Calculations on Y5AuIn4 (space group P4/mmm, no. 123) with LDA yield a calculated bandgap of 0.0 eV.
With HSE06, we obtain for matlockite-type CaFCl a calculated bandgap of 7.3 eV.
Calculations on Al4BP5 (space group I-4m2) with r²SCAN yield a calculated bandgap of 1.3 eV.
Calculations on CsAlAsH (space group P3m1, no. 156) (+2.4% biaxial strain in the (0001) plane) with LDA yield a calculated bandgap of 1.5 eV.
With revTPSS, we obtain for MgLaYAl (space group P-43m, no. 215) a calculated bandgap of 0.0 eV.
With B1WC, we obtain for SeO2 (selenium dioxide) (space group P212121, no. 19) (+1.2% shear strain between [100] and [001]) a calculated bandgap of 4.7 eV.
Experiment gives Ca3SiO (Imma) a band gap of 0.87 eV (powder, diffuse reflectance). Calculations on Ca3SiO (space group Imma, no. 74) with PBEsol yield a calculated bandgap of 0.0 eV.
With HSE06, we obtain for TiRh4Zn2Ge (space group P4/mmm) (+1% biaxial strain in the (001) plane) a calculated bandgap of 0.0 eV.
Calculations on NbFe2Co8 (space group C2/m) (+5.4% shear strain between [010] and [100]) with BEEF-vdW yield a calculated bandgap of 0.0 eV.
Calculations on Ge4SiC (space group P3m1, no. 156) with MS2 yield a calculated bandgap of 0.0 eV.
With HSE06, we obtain for Ta3WTi2C6 (space group P-3m1, no. 164) (+1% uniaxial strain along [11-20], other dimensions held) a calculated bandgap of 0.0 eV.
With LDA, we obtain for MgRuGa (space group Amm2) a calculated bandgap of 0.0 eV.